{"compound": "RuIr (100) surface", "space_group": "C2/m, monoclinic", "system": "17.5 Å slab", "method": "LDA", "remark": "doubtful: it includes the strain energy of another functional's geometry", "surface energy σ [J/m2]": 2.94}
{"compound": "ordered AlP₀.₅As₀.₅", "space_group": "P-4m2, tetragonal", "system": "neutral vacant As site (Va(As)), 64-atom simulation cell", "method": "PBEsol", "remark": "doubtful: the moment doesn't fit the electron count, so bands are partly filled on this k-mesh", "net magnetic moment of the simulation cell (spin only) [μ_B]": 0.750, "maximum spin magnetic moment on a single atom [μ_B]": 0.032}
{"compound": "MoRu₃ (0001) surface", "space_group": "P6₃/mmc, hexagonal", "system": "4.3 Å slab", "method": "PBEsol", "surface energy σ [J/m2]": 2.72}
{"compound": "ordered In₀.₅Ga₀.₅Te", "space_group": "P4/mmm, tetragonal", "system": "neutral vacant Ga site (Va(Ga)), 32-atom simulation cell", "method": "r2SCAN", "avg. 1NN radial relaxation around the defect (+ outward, − inward) [Å]": 0.080, "displacement d_max of the most displaced host atom [Å]": 0.086}
{"compound": "Si₂CGe", "space_group": "P3m1, trigonal", "system": "neutral Si-on-C antisite defect (Si(C)), +2% biaxial strain in the (0001) plane of the ordered structure, 36-atom supercell", "method": "GFN1-xTB (tight binding)", "mean density of states in a window of roughly ±0.4 eV centred on E_F [states/eV per atom]": 0.214}
{"compound": "ZrTi₂N₃", "space_group": "Immm, orthorhombic", "method": "PBE", "E_f [eV per atom]": -1.69}
{"compound": "elemental cadmium", "system": "(001)-cut slab, ~11 Å thick, outermost Cd replaced by Ag", "method": "optB86b-vdW", "E_vac − E_F [eV]": 4.15}
{"compound": "WMoS₂Se₂", "space_group": "Cm, monoclinic", "system": "free-standing 2D crystal, N = 2 layers", "method": "LDA", "theoretical minimum direct band gap [eV]": 1.397, "experiment": "WMoS2Se2 (alloy, P63/mmc): optical gap = 1.74 eV (nanostructure, UV-Vis absorbance)"}
{"compound": "WCrSi₄ (110) surface", "space_group": "C2/m, monoclinic", "system": "11.6 Å slab", "method": "r2SCAN", "remark": "doubtful", "E_vac − E_F [eV]": 5.06}
{"compound": "TaNbW₂Mo₂ (010) surface", "space_group": "Amm2, orthorhombic", "system": "4.5 Å slab", "method": "PBEsol", "mean density of states in a window of roughly ±0.2 eV centred on E_F [states/eV per atom]": 1.069}
{"compound": "ordered Sn₀.₅Si₀.₅C", "space_group": "P-4m2, tetragonal", "method": "MS2", "theoretical energy gap [eV]": 1.21}
{"compound": "Ba₂Sr₂Hf₃ZrO₁₂", "space_group": "P4mm, tetragonal", "method": "PBEsol", "volume per atom [Å^3/atom]": 14.2}